Calculated properties

- Ti3AlGe2 [P63/mmc]: optB88-vdW volume 18 Å³ per atom
- CoNiIn2 [P4/mmm], -2.4% biaxial strain in the (001) plane: r²SCAN (remark: doubtful) volume 15 Å³ per atom
- HgAlO2 [R-3m]: CHGNet 0.3.0 (machine-learned potential) volume 12 Å³ per atom
- RhCu3 [Cmme]: vdW-DF volume 13 Å³ per atom
- BaPdZnAs2 [C2/m], +1.6% biaxial strain in the (001) plane: PET-OMAD-S (machine-learned potential) volume 22 Å³ per atom
- Ge2Si3 [R3m]: GFN1-xTB (tight binding) volume 23 Å³ per atom
- TlGa2As3 [I-4m2]: PBE volume 26 Å³ per atom
- SrY2CoO5 [Immm], spins alternating (110) planes: PBEsol volume 13 Å³ per atom
- K2PtC2 [P-3m1]: PET-MAD-S 1.6 (machine-learned potential) volume 23 Å³ per atom
- ordered Sn0.75Ge0.25 [C2/m]: PBE volume 26 Å³ per atom
- Mg2SnSiAs4 [I-4]: PET-OMAD-S (machine-learned potential) volume 25 Å³ per atom
- NiZn2Ta2O8 [C2/c]: PBE+U volume 12 Å³ per atom
- Ti2Co3Pt3 [P63/mmc]: PBE volume 14 Å³ per atom
- SrTiO3 [P4mm]: PBEsol volume 12 Å³ per atom [lab value: SrTiO3 (Pm-3m): volume 11.85 Å³/atom (diffraction)]
- Ga3AsSb2 [I-4m2], +1.5% biaxial strain in the (001) plane: LAK volume 29 Å³ per atom
- PtZnSb2 [P-3m1]: PBE volume 23 Å³ per atom
- zincblende AlSb: PBEsol volume 29 Å³ per atom [lab value: volume 28.86 Å³/atom (diffraction)]
- ordered CdS0.6Se0.2Te0.2 [Imm2]: PET-MAD-S 1.6 (machine-learned potential) volume 28 Å³ per atom
- InSb [Cmcm]: r²SCAN volume 29 Å³ per atom [lab value: InSb (F-43m): volume 33.98 Å³/atom (diffraction)]
- WReS2Se2 [P-6m2], at 4 GPa: PBE+D3(BJ) volume 17 Å³ per atom
- ordered Sn0.5Ge0.25Si0.25 [R3m]: PBEsol volume 28 Å³ per atom
- Ga6Se7 [P21/m], +1.5% biaxial strain in the (001) plane: PBEsol volume 21 Å³ per atom
- VWC2 [Pmm2], -1.5% biaxial strain in the (001) plane: MACE-MPA-0 (machine-learned potential) volume 10 Å³ per atom
- In2Al4NSb5 [P3m1], at 3 GPa: PBEsol volume 26 Å³ per atom
- tetragonal HfO2, +1.5% biaxial strain in the (001) plane: SevenNet-0+D3(BJ) (machine-learned potential) volume 11 Å³ per atom [lab value: unstrained HfO2 (P21/c): volume 11.53 Å³/atom (diffraction)]
- Na4BaN2 [I41/amd]: PBE volume 22 Å³ per atom
- Hf3W3Al2C4 [P-3m1]: PBE volume 14 Å³ per atom
- ordered In0.5Ga0.25Al0.25Sb [Pmm2], +1% biaxial strain in the (001) plane: PBEsol volume 32 Å³ per atom
- In2BiSbS4 [C2/m]: PBEsol volume 24 Å³ per atom
- rutile SnO2 [P42/mnm], +3% biaxial strain in the (001) plane: PBE+D3 volume 13 Å³ per atom [lab value: unstrained SnO2 (P42/mnm): volume 11.91 Å³/atom (diffraction)]
- Y3Ni13B2 [P6/mmm], +1.5% biaxial strain in the (0001) plane: CHGNet 0.3.0 (machine-learned potential) volume 13 Å³ per atom
- SnSi2O6 [C2]: PBE volume 15 Å³ per atom